Calculated properties

According to PET-MAD-S 1.6+D3(BJ) (machine-learned potential), CdHg3O4 (Pm) (+2% biaxial strain in the (010) plane) has an E(ε) − E(0) of 4.888 meV atom⁻¹ and a mean in-plane stress (negative in compression) of 2.378 GPa.
At the DFT-LDA level, BaSO4 (I41/amd) shows an atomic volume of 15.4 Å^3/atom. In the lab, BaSO4 (Pnma) shows a volume of 14.44 Å³/atom (293 K, diffraction).
According to r²SCAN, TiV3O6 (R3, rhombohedral) has a formation enthalpy of -2.81 eV per atom.
According to r²SCAN, CuAgB2S2Se2 (C2, monoclinic) (+1.6% biaxial strain in (010), no Poisson relaxation) has an εs of 10.5.
According to HSE, Sr2CoAuP2 (P-6m2) (remark: doubtful: the run may have ended in a false, metastable or unconverged electronic or spin state) has a calculated bandgap of 0.00 eV.
According to r2SCAN+rVV10, D022 VNi3 (I4/mmm) has an atomic volume of 10.8 Å^3/atom. In the lab, VNi3 (I4/mmm) shows a volume of 11.31 Å³/atom (diffraction).
At the SOGGA level, CsKIn2Pb2 (P4mm, tetragonal) (under +1.12% shear between [100] and [001]) shows an E(ε) − E(0) of 0.083 meV atom⁻¹ and a shearing stress of 0.064 GPa.
According to SevenNet-l3i5 (machine-learned potential), V4NiPd (Cmmm) (+3% biaxial strain in the (001) plane, other dimensions held) has a lowest Γ-point phonon frequency excluding acoustic modes (imaginary reported as negative) of -54.51 cm^-1.
According to GGA-PBEsol, Si6CSn2Ge3 (C2, monoclinic) (ε_biax = +0.8% in the (001) plane) has an atomic volume of 20.7 Å^3/atom.
According to PET-MAD-S 1.6 (machine-learned potential), NaAg3Cl3Br (P4/mmm, tetragonal) has a vt (polycrystal) of 1.440 km s⁻¹ and a Debye temperature from elastic constants of 171.6 K.
At the GGA-PBEsol level, Ta5Pt (C2/m, monoclinic) (ε_biax = +1.5% in the (100) plane) (remark: without LO-TO splitting) shows a highest-frequency Γ mode without LO–TO splitting of 183 cm^-1.
At the GGA-PBEsol level, LaNiAs (P6_3/mmc, hexagonal) (remark: without LO-TO splitting) shows a highest-frequency Γ mode without LO–TO splitting of 239 cm^-1.
At the vdW-DF2 level, CsNbO3 (R3m, rhombohedral) shows a directionally averaged hole effective mass (harmonic mean) of 2.536 mₑ.
According to vdW-DF3-opt1, Nb2MoRu (Fm-3m, cubic) has a formation enthalpy of -0.23 eV per atom.
According to GGA-PBEsol, Ni3Co4Ge2 (P-3m1) has a density ρ of 9.433 g cm⁻³, a mean nearest-neighbour distance of 2.370 Å, a length of lattice vector a of 3.950 Å, a lattice constant c of 7.257 Å and an average distance from the Ni site to its 8 nearest neighbors of 2.419 Å.
At the GGA-PBEsol level, ScSb2O4Cl (P4/mmm) shows a calculated bandgap of 0.90 eV.